{"compound": "Hf2VSn", "space_group": "P4/mmm", "method": "TASK", "N(E) within ~0.2 eV of EF [states/eV per atom]": 0.674, "average electron speed at the Fermi level [10⁵ m/s]": 3.626}
{"compound": "BaSrCo4P8", "space_group": "P4/mmm", "system": "+3% biaxial strain in the (001) plane", "method": "WC", "N(E) within ~0.4 eV of EF [states/eV per atom]": 0.558}
{"compound": "Rb2TeO2F4", "space_group": "I4/m", "system": "-1.5% uniaxial strain along [100]", "method": "GW (G₀W₀@r2SCAN)", "calculated E_gap [eV]": 7.5}
{"compound": "HfTiPd4", "space_group": "Pmma", "method": "r²SCAN", "remark": "doubtful: it relaxed to a cell whose proportions differ from the given one's by over 8%", "formation enthalpy [eV per atom]": -0.7}
{"compound": "AuCuIn2Si4", "space_group": "P3m1", "method": "r²SCAN", "mean atomic volume [A^3/atom]": 19}
{"compound": "Ti3Se4Te2", "space_group": "P-6m2", "method": "r2SCAN+D3(BJ)", "D_calc [g/cm³]": 5.384, "average distance from each atom to its closest neighbor [Å]": 2.641, "a-axis lattice constant [Å]": 3.556, "cell parameter along the c axis [Å]": 20.13, "⟨d⟩ from the Ti site to its 6 NNs [Å]": 2.643}
{"compound": "Ni4Zn5", "space_group": "I4/mmm", "method": "PBEsol+DMFT", "maximum PM-phase persistent d-shell moment [μB]": 0.065, "maximum instantaneous local moment of a d shell [μB]": 0.918, "quasiparticle mass enhancement": 1.323}
{"compound": "Sb2STe2", "space_group": "Cm", "method": "PBE0@PBE", "calculated E_gap [eV]": 1.3}
{"compound": "CdSnTe2", "space_group": "P4/mmm", "system": "on the lattice of PbSnTe2", "method": "GAM", "N(E) within ~0.2 eV of EF [states/eV per atom]": 0.312, "average electron speed at the Fermi level [10⁵ m/s]": 4.522, "isotropic shear modulus μ (Hill approximation) [GPa]": 12.51, "Young's modulus (Voigt–Reuss–Hill average) [GPa]": 30.75, "c11 [GPa]": 36.92, "c12 [GPa]": 8.04}
{"compound": "Sr3PbO4", "space_group": "Pm-3m", "method": "RPA@r2SCAN", "formation enthalpy [eV per atom]": -2.6}
{"compound": "CoPd4", "space_group": "I4/mmm", "system": "spins parallel", "method": "BEEF-vdW", "net magnetic moment μ [μB/atom]": 0.6}
{"compound": "LaIrSbO6", "space_group": "P-31m", "method": "r²SCAN", "D_calc [g/cm³]": 7.189, "average distance from each atom to its closest neighbor [Å]": 2.040, "a-axis lattice constant [Å]": 5.299, "cell parameter along the c axis [Å]": 10.43}
{"compound": "VNi5As", "space_group": "P4/mmm", "method": "PET-OMat-S (machine-learned potential)", "remark": "without LO-TO splitting", "highest-frequency Γ mode without LO–TO splitting [1/cm]": 292}
{"compound": "CaCu", "space_group": "P6_3/mmc", "method": "SevenNet-l3i5 (machine-learned potential)", "incompressibility [GPa]": 20}
{"compound": "ZrIr2SiGe", "space_group": "I4mm", "method": "TM", "N(E) within ~0.4 eV of EF [states/eV per atom]": 0.360}
{"compound": "Nb4MnRu", "space_group": "Pmmn", "method": "r²SCAN", "N(E) within ~0.4 eV of EF [states/eV per atom]": 0.626}
{"compound": "AlB2-type chromium diboride", "system": "+3% biaxial strain in the (0001) plane", "method": "LDA (VWN)", "net magnetic moment μ [μB/atom]": 0.0}
{"compound": "NaHg2LaP2", "space_group": "P-3m1", "method": "r2SCAN+D3(BJ)", "calculated E_gap [eV]": 0.0}
{"compound": "Si5Ge6C", "space_group": "Pm", "system": "at 6 GPa", "method": "r2SCAN+SOC", "N(E) within ~0.4 eV of EF [states/eV per atom]": 0.052}
{"compound": "Ta2NbGa2", "space_group": "P4/mbm", "method": "r²SCAN", "formation enthalpy [eV per atom]": -0.4}
{"compound": "Cs2WBr4I2", "space_group": "I4/mmm", "method": "r²SCAN", "formation enthalpy [eV per atom]": -1.2}
{"compound": "Ba2ZnS3", "space_group": "Pnma", "system": "+0.8% biaxial strain in the (001) plane", "method": "PET-OMat-S+D3(BJ) (machine-learned potential)", "energy difference ΔE with respect to the unstrained lattice [meV/atom]": 0.840, "mean in-plane stress σ∥ (positive = tensile) [GPa]": 0.627}
{"compound": "NCl", "space_group": "P-1", "method": "DD-RSH-CAM", "calculated minimum direct band gap [eV]": 7.499}
{"compound": "CrV2WN4", "space_group": "P-6m2", "system": "-3% uniaxial strain along [0001]", "method": "PET-OMat-S (machine-learned potential)", "energy difference ΔE with respect to the unstrained lattice [meV/atom]": 19.00, "uniaxial stress (tension positive) [GPa]": -22.85}
{"compound": "LiFeHfSnO6", "space_group": "R3", "method": "PET-OMat-S (machine-learned potential)", "remark": "not the ground state; without LO-TO splitting", "highest-frequency Γ mode without LO–TO splitting [1/cm]": 637}
{"compound": "SnGe3O8", "space_group": "C2/m", "method": "PBEsol", "hole effective mass mh* harmonically averaged over directions [m0]": 1.331}
{"compound": "C10H8N3O6V", "space_group": "C2", "method": "r2SCAN+D3(BJ)", "a-axis lattice constant [Å]": 9.269, "lattice parameter b [Å]": 12.27, "cell parameter along the c axis [Å]": 6.354, "D_calc [g/cm³]": 1.923, "average distance from each atom to its closest neighbor [Å]": 1.192, "lattice angle β of the conventional cell [deg]": 130.7, "expt.": "a = 9.349, b = 12.426, c = 6.436 Å (single crystal, 293 K, single-crystal X-ray diffraction, on the paper's own axes)"}
{"compound": "HfTiO4", "space_group": "Cmmm", "method": "SevenNet-0 (machine-learned potential)", "mean atomic volume [A^3/atom]": 12}
{"compound": "CoPd4Ni2Cu", "space_group": "P4mm", "system": "+2% biaxial strain in the (001) plane", "method": "LDA", "N(E) within ~0.2 eV of EF [states/eV per atom]": 1.315, "spin polarization P close to the Fermi level [%]": -67.98, "maximum site-projected spin moment [μB]": 1.918}
{"compound": "CsHgN3O6", "space_group": "R3", "method": "BEEF-vdW", "average electron effective mass [m0]": 0.35}
{"compound": "Cr4Mn2CAs", "space_group": "P-3m1", "method": "r²SCAN", "mean atomic volume [A^3/atom]": 11}
{"compound": "CdGeTeO6", "space_group": "P-31c", "method": "PBEsol", "average electron effective mass [m0]": 0.25}